First-principles data

GGA-PBEsol gives A15 Nb3Sn in Pm-3n (+1% uniaxial strain along [111]) (remark: without LO-TO splitting) a highest zone-center phonon frequency of 209 cm⁻¹. rVV10 gives W₂SnSe₄STe in Cm a density of states within about 0.4 eV of the Fermi level of 0.357 states/eV per atom. HSE gives Zr₂TaRu₆Al₃ in Cmmm (at the lattice parameters of Zr₂TaRu₆In₃) a theoretical band gap of 0.00 eV. When unstrained CaMn2P2 (P-3m1) is measured, the ordered moment is 4.2 μB (single crystal, for Mn, 6 K, single-crystal neutron diffraction). r²SCAN gives CaMn₂P₂ in P3̄m1 (uniaxial ε_[0001] = +1.5%, ε⊥ = 0) a density of states within about 0.2 eV of the Fermi level of 0.670 states/eV per atom, a spin polarisation near the Fermi level of -16.15 %, a largest spin moment on one atom of 3.039 μB, an energy relative to the unstrained cell of 1.453 meV/atom and a uniaxial stress, positive in tension of 1.726 GPa.